| crystal | symmetry | case | expt. | theory | remark | result |
|---|---|---|---|---|---|---|
| tetragonal TiNbCN | P4/mmm, No. 123 | - | - | LAK | - | formation energy -1.10 eV/atom |
| trigonal PtPF | P3m1, No. 156 | pressure: 2 GPa | - | LDA | - | calculated smallest direct gap 1.406 eV |
| trigonal TiPb₂S₆ | P3̄m1, No. 164 | - | - | PBE | doubtful: the gap is so narrow that the bands may be crossed or inverted | calculated band gap 0.04 eV |
| rock-salt RbCl | Fm3̄m, No. 225 | - | volume 35.60 Å³/atom (diffraction) | PBEsol | - | volume 35.0 Å³/atom |